Calculated properties

HSEsol run on TiSnF8, two-dimensional crystal, in-plane strain: +1%, biaxial finished: calculated smallest direct gap = 6.030 eV
LDA run on orthorhombic ordered Ga0.5Al0.5As (space group C222), (010) biaxial strain, ε = +3% finished: calculated smallest direct gap = 0.337 eV
PBE run on K5AgS3 (space group P-62m), -3% biaxial strain in the (0001) plane finished: calculated smallest direct gap = 1.324 eV
optB88-vdW run on monoclinic Sc4YN5 (space group C2/m) (remark: doubtful: the gap is so narrow that the bands may be crossed or inverted) finished: calculated smallest direct gap = 0.831 eV
HSE03 run on tetragonal LaAuTi2O6 (space group P4/mmm), cell parameters taken from LaAgTi2O6 finished: calculated smallest direct gap = 2.972 eV
HSE06@PBE run on ordered W0.75Mo0.25S2, two-dimensional crystal, uniaxial strain of -1% in the sheet plane, transverse to the shortest primitive vector finished: calculated smallest direct gap = 2.412 eV
HSE06+D3(BJ) run on monoclinic ordered In0.5Al0.5N (space group Cm), under uniaxial strain of +3% in the [100] direction, other dimensions fixed finished: calculated smallest direct gap = 2.385 eV; vs expt.: In0.5Al0.5N (alloy, wurtzite, P63mc): optical gap = 2.56 eV (film, sputtered on sapphire, degenerate n-type 10^20-10^21 cm-3, Burstein-Moss shifted)
PBE0 run on tetragonal cadmium(II) fluoride (CdF2) (space group P42/mnm) finished: calculated smallest direct gap = 5.679 eV; vs expt.: CdF2 (Fm-3m): smallest direct gap = 8.4 eV
PBE+D3 run on BiCu3S3 (space group R-3), +0.8% biaxial strain in the (0001) plane finished: calculated smallest direct gap = 0.612 eV; vs expt.: BiCu3S3 (P212121): smallest direct gap = 1.18 eV (film, 80 K, optical absorption onset)
PBE0@PBE run on monoclinic ordered Ge0.5Si0.5O2 (space group Cc) finished: calculated smallest direct gap = 6.822 eV
BLYP run on rhombohedral In5GaAlN7 (space group R3m), (0001) biaxial strain, ε = +2.4% (remark: doubtful: the gap is so narrow that the bands may be crossed or inverted) finished: calculated smallest direct gap = 0.048 eV
LDA run on perovskite-type rubidium niobate (space group Amm2) finished: calculated smallest direct gap = 2.925 eV
HSE06 run on hexagonal Al2NP (space group P-6m2) finished: calculated smallest direct gap = 1.522 eV
HSE06@PBE run on orthorhombic SrPbZr2O6 (space group Pmm2), cell parameters taken from BaPbZr2O6 finished: calculated smallest direct gap = 4.777 eV
HSE06 run on monoclinic Ge2Sb2Se5 (space group Cm) finished: calculated smallest direct gap = 0.413 eV
GW (G₀W₀@PBE) run on cubic SrTiO3 (space group Pm-3m), -0.8% biaxial strain in the (001) plane finished: calculated smallest direct gap = 3.745 eV; vs expt.: unstrained SrTiO3 (perovskite, Pm-3m): smallest direct gap = 3.75 eV (ellipsometry)